{"formula": "Ge2SiSn3", "sg": "Cm", "xc": "PET-MAD-S 1.6 (machine-learned potential)", "GH [GPa]": 27.43, "isotropic Young's modulus in the Voigt–Reuss–Hill (VRH) scheme [GPa]": 69.85, "Poisson's ratio (Voigt–Reuss–Hill average)": 0.273, "Vickers hardness (empirical model) [GPa]": 4.142, "aggregate compressional wave velocity VP [km/s]": 4.120, "S-wave velocity of the polycrystalline material [km/s]": 2.301}
{"formula": "MgO5Sb2", "sg": "Cmcm", "xc": "GGA-PBEsol", "ΔEf [eV atom⁻¹]": -1.7}
{"formula": "GeSi4", "sg": "R3m", "case": "-0.75% uniaxial strain along [11-20]", "xc": "CHGNet 0.3.0 (machine-learned potential)", "E(ε) − E(0) [meV/atom]": 0.252, "uniaxial tensile stress (negative in compression) [GPa]": -0.519}
{"formula": "FeZn13", "sg": "C2/m", "case": "+1% biaxial strain in the (001) plane", "xc": "GGA-PBE", "density of electronic states g(E) within roughly 0.4 eV on either side of the Fermi level [states/eV per atom]": 0.315, "spin polarization near EF [%]": -13.41, "largest single-site spin moment (m_max) [μ_B]": 0.831, "⟨σ∥⟩ (tension positive) [GPa]": 1.430}
{"formula": "AuSb2", "sg": "Fm-3m", "xc": "r²SCAN+D3(BJ)", "density of electronic states g(E) within roughly 0.2 eV on either side of the Fermi level [states/eV per atom]": 0.339, "C11 [GPa]": 91.58, "C12 [GPa]": 79.32, "C44 [GPa]": -12.11}
{"formula": "BaCaZr2O6", "sg": "Cmmm", "xc": "r²SCAN", "V/N [Å3/atom]": 14}
{"formula": "hcp La", "xc": "GGA-PBE", "remark": "doubtful", "mean magnitude of the group velocity on the Fermi surface [10⁵ m/s]": 2.899}
{"formula": "SnSSe", "case": "sheet, +0.75% uniaxial strain in its plane, at right angles to a shortest lattice vector", "xc": "HSE06@PBE", "valence band maximum below the vacuum level [eV]": 6.6}
{"formula": "CuMn3N", "sg": "P-4m2", "xc": "MACE-MPA-0 (machine-learned potential)", "remark": "doubtful", "ΔEf [eV atom⁻¹]": -0.2}
{"formula": "ordered Sn1.5Ge1.5N4", "sg": "Pm", "xc": "PBE0@PBE", "theoretical electronic band gap [eV]": 2.8}
{"formula": "CrMnO4", "sg": "P21/m", "xc": "GGA-PBEsol", "ΔEf [eV atom⁻¹]": -1.8}
{"formula": "ordered Ge0.75Si0.25", "sg": "P-6m2", "case": "-1% uniaxial deformation along [0001]", "xc": "GGA-PBE", "lowest Γ-point phonon frequency excluding acoustic modes (imaginary reported as negative) [1/cm]": 48.77}
{"formula": "GaAl2N3", "sg": "P3m1", "xc": "GW (G0W0@PBE)", "theoretical direct band gap [eV]": 4.194, "experiment": "GaAl2N3 (alloy, P63mc): band gap 4.87 eV (film, optical transmittance and reflectance)"}
{"formula": "Ta2TiVC4", "sg": "C2/m", "case": "+2.4% uniaxial strain along [010]", "xc": "GGA-PBEsol", "theoretical electronic band gap [eV]": 0.0}
{"formula": "O4SbSc", "sg": "I-4", "xc": "GGA-PBEsol", "V/N [Å3/atom]": 26}
{"formula": "Ga2TeSe", "sg": "P63mc", "xc": "DFT-LDA", "C13 [GPa]": 12.02, "C33 [GPa]": 35.84, "C44 [GPa]": 9.59, "Poisson's ratio (Voigt–Reuss–Hill average)": 0.250}
{"formula": "O2Ti-II", "xc": "GGA-PBE", "V/N [Å3/atom]": 10, "experiment": "O2Ti (P42/mnm): volume 10.39 Å³/atom (300 K, diffraction)"}
{"formula": "rhombohedral GeTe", "xc": "GGA-PBE", "C33 [GPa]": 36.66, "C44 [GPa]": 26.03, "Poisson's ratio (Voigt–Reuss–Hill average)": 0.206, "aggregate compressional wave velocity VP [km/s]": 3.313, "S-wave velocity of the polycrystalline material [km/s]": 2.017, "elastic Debye temperature θD [K]": 218.1, "experiment": "Poisson's ratio 0.27 (resonant ultrasound spectroscopy at room temperature), longitudinal speed of sound 3.3 km/s (polycrystal, resonant ultrasound spectroscopy), transverse speed of sound 1.959 km/s (rhombohedral, ceramic, 300 K, ultrasonic flaw detector), Debye temperature 205 K (trigonal, distorted NaCl, calorimetric, three-dimensional Debye fit, 50 K to room temperature)"}
{"formula": "B2 MgSc", "case": "-2% uniaxial deformation along [110]", "xc": "PET-MAD-S 1.6 (machine-learned potential)", "lowest Γ-point phonon frequency excluding acoustic modes (imaginary reported as negative) [1/cm]": 270.7}
{"formula": "PdTa2S5Se", "case": "sheet", "xc": "GGA-PBEsol", "a [Å]": 3.248, "b-axis lattice constant [Å]": 18.13, "average nearest-neighbor distance ⟨dNN⟩ [Å]": 2.404, "thickness excluding van der Waals radii [Å]": 3.599, "shortest Pd–X distance (X in the first shell) [Å]": 2.321, "maximum first-shell Pd–neighbour separation r_max [Å]": 2.441}
{"formula": "θ-NTa", "sg": "P-6m2", "case": "+2.4% uniaxial deformation along [1-100]", "xc": "GGA-PBEsol", "a [Å]": 2.975, "cell parameter along the c axis [Å]": 2.864, "theoretical density [g/cc]": 14.98, "average nearest-neighbor distance ⟨dNN⟩ [Å]": 2.218, "shortest Ta–X distance (X in the first shell) [Å]": 2.218, "maximum first-shell Ta–neighbour separation r_max [Å]": 2.243, "experiment": "unstrained NTa (P-6m2): a = 2.938, c = 2.883 Å (diffraction); unstrained NTa (phase not stated): density 14.1 g/cm³ (X-ray density)"}
{"formula": "CNY2", "sg": "R-3m", "xc": "r²SCAN", "ΔEf [eV atom⁻¹]": -1.0}
{"formula": "TiCr3O6", "sg": "R3", "case": "-2% uniaxial strain along [1-100]", "xc": "GGA-PBEsol", "V/N [Å3/atom]": 9}
{"formula": "ordered Mg0.5Zn0.5O", "sg": "Cm", "xc": "DFT-LDA", "me* [mₑ]": 0.25}
{"formula": "ordered In0.5Ga0.5N", "sg": "Cm", "case": "-2.25% isotropic strain within the (010) plane", "xc": "GFN1-xTB (tight binding)", "E(ε) − E(0) [meV/atom]": 7.752, "⟨σ∥⟩ (tension positive) [GPa]": -3.733}
{"formula": "vacancy-ordered double perovskite Rb2PtCl6", "sg": "Fm-3m", "case": "on the lattice of Cs2PtCl6", "xc": "GGA-PBEsol", "remark": "without LO-TO splitting", "highest optical phonon frequency at Γ [1/cm]": 334}
{"formula": "rock-salt BaSe", "sg": "Fm-3m", "case": "+0.8% isotropic strain within the (001) plane", "xc": "GGA-PBE", "E(ε) − E(0) [meV/atom]": 1.028, "⟨σ∥⟩ (tension positive) [GPa]": 0.682}
{"formula": "ordered W0.75Mo0.25Te0.25Se1.75", "sg": "Pm", "case": "+1.5% isotropic strain within the (001) plane", "xc": "PBE+D3(BJ)", "V/N [Å3/atom]": 21}
{"formula": "chalcopyrite-type LiN2P", "case": "-1% isotropic strain within the (001) plane", "xc": "optB88-vdW", "hole effective mass (harmonic mean over directions) [mₑ]": 1.349, "E(ε) − E(0) [meV/atom]": 1.014, "⟨σ∥⟩ (tension positive) [GPa]": -1.616}
{"formula": "CaCl2-type Br2Ca", "sg": "Pnnm", "xc": "GGA-PBEsol", "bulk modulus [GPa]": 21}
{"formula": "MoSe2TaTe2", "sg": "P-6m2", "xc": "PBE+D3(BJ)", "theoretical density [g/cc]": 8.529, "average nearest-neighbor distance ⟨dNN⟩ [Å]": 2.668, "a [Å]": 3.407, "cell parameter along the c axis [Å]": 13.37, "⟨d⟩ from the Ta site to its 6 NNs [Å]": 2.780}
{"formula": "Na2O15V5Y", "sg": "Cmmm", "xc": "PBE+U", "a [Å]": 9.865, "b-axis lattice constant [Å]": 14.51, "cell parameter along the c axis [Å]": 3.756}